DFT results

compound; space group; case; functional; static dielectric constant; measured
CsUO3Br; P21/m; +1% uniaxial strain along [010]; GGA-PBEsol; 10.8; -
Ruddlesden-Popper Sr2TiO4; No. 139; +1.5% biaxial strain in the (001) plane, other dimensions held; GGA-PBEsol; 215.0; unstrained Sr2TiO4 (tetragonal Ruddlesden-Popper n=1, I4/mmm): static permittivity = 39.41 (ceramic, Hakki-Coleman dielectric resonator)
cubic LiHfRhSn; No. 216; -; GGA-PBEsol; 27.2; -
chalcopyrite LiInTe2; -; -; GGA-PBEsol; 10.0; static permittivity = 7.9 (tetragonal)